Al2 Cu3 In1 [P4/mmm, tetragonal] by HSE06 -> lowest zone-centre optic mode frequency (negative when imaginary) 65.89 cm^-1
Ag3 As2 O8 Sc1 [C2/m, monoclinic], at 4 GPa by M06-2X -> calculated minimum direct energy gap 6.341 eV
Al1 Si1 Ti6 [P-6m2, hexagonal] by HSE06 -> E<sub>form</sub> -0.39 eV/atom
Ir5 V3 [Amm2, orthorhombic] by BLYP -> electronic DOS in a window of about ±0.2 eV centered on the Fermi energy 0.827 states/eV per atom
V4C3 [C2/m] by WC (remark: doubtful: it includes the strain energy of another functional's geometry) -> relative total energy (Cmmm phase taken as zero) 33.29 meV atom⁻¹
spinel magnesium orthosilicate, +3% uniaxial strain along [111] by r2SCAN -> cell parameter a 8.103 Å, crystal density 3.516 g/cc, mean nearest-neighbour (NN) spacing 1.784 Å, min. Si–1NN distance 1.670 Å, longest Si–neighbour distance in the first coordination sphere 1.677 Å, mean transverse strain ε<sub>trans</sub> -0.571 %; vs observed: unstrained Mg2SiO4 (ringwoodite, Fd-3m): a = 8.071 Å, density 3.563 g/cm³
KLa2FeO6 [R-3] by HSE06 -> calculated energy gap 2.63 eV
Ge1 In4 S2 Si1 Te4 [Amm2, orthorhombic], at 1.5 GPa by PBEsol -> cell parameter a 5.856 Å, cell parameter along the b axis 5.844 Å, c-axis length 17.42 Å, crystal density 6.321 g/cc, mean nearest-neighbour (NN) spacing 2.737 Å, min. Si–1NN distance 2.335 Å
Cu1 Rb1 Se2 Zn1 [Cmme, orthorhombic] by PET-MAD-S 1.6 (machine-learned potential) -> compression modulus 23 GPa
CoPt3O6 [Cmmm], at 2 GPa by HSE06 (remark: not the ground state) -> largest local spin magnetic moment μ<sub>spin</sub> 2.739 μB
Hf8Ga2SiGe [P422] by LDA -> electronic DOS in a window of about ±0.4 eV centered on the Fermi energy 0.816 states/eV per atom
Ir1 Sb1 V1 [F-43m, cubic], at 2.5 GPa by PBEsol -> atomic volume 18.1 Å^3/atom
Cl1 F1 I1 Lu1 [R3m, rhombohedral] by rVV10 -> calculated energy gap 2.78 eV
Al3 Ca3 Co1 Cu2 Sr3 [Cm, monoclinic], at 1 GPa by r2SCAN -> cell parameter a 7.399 Å, cell parameter along the b axis 12.75 Å, c-axis length 7.927 Å, crystal density 3.031 g/cc, mean nearest-neighbour (NN) spacing 2.783 Å, min. Sr–1NN distance 3.234 Å
LiIrSe2 [R-3m], -1.5% biaxial strain in the (11-20) plane by r2SCAN -> c-axis length 17.93 Å, crystal density 8.125 g/cc, mean nearest-neighbour (NN) spacing 2.561 Å, min. Li–1NN distance 2.735 Å, longest Li–neighbour distance in the first coordination sphere 2.783 Å, lattice strain Δd/d<sub>0</sub> of the (11-20) planes 0.899 %
C2 Ge1 N2 S2 [P-1, triclinic] by DD-r2SCANH+SOC -> calculated energy gap 3.60 eV
Cs2 I4 Se1 [I4/mmm, tetragonal] by LDA -> calculated minimum direct energy gap 1.446 eV
Pb3MgSe2Te2 [R3m] by PET-MAD-S 1.6 (machine-learned potential) -> E<sub>form</sub> -0.72 eV/atom
C3 Ta2 Ti1 [Immm, orthorhombic] by PBEsol -> electronic DOS in a window of about ±0.2 eV centered on the Fermi energy 0.300 states/eV per atom
rock-salt cesium fluoride [Fm-3m, cubic], -0.8% uniaxial strain along [001] by LDA -> atomic volume 24.2 Å^3/atom; vs observed: unstrained CsF (Fm-3m): volume 27.11 Å³/atom (diffraction)
Au1 Y1 Zr2 [P4mm, tetragonal] by MACE-MPA-0 (machine-learned potential) -> E<sub>form</sub> -0.32 eV/atom
Zn2SSe [C2] by MS1 -> calculated energy gap 2.07 eV
Ga5P4As [I-4m2] by PBEsol -> ε<sub>s</sub> 13.2
L12 TaRh<sub>3</sub> [Pm-3m, cubic], +4.5% shear strain between [110] and [001] by r2SCAN -> mean nearest-neighbour (NN) spacing 2.689 Å, min. Ta–1NN distance 2.689 Å, longest Ta–neighbour distance in the first coordination sphere 2.776 Å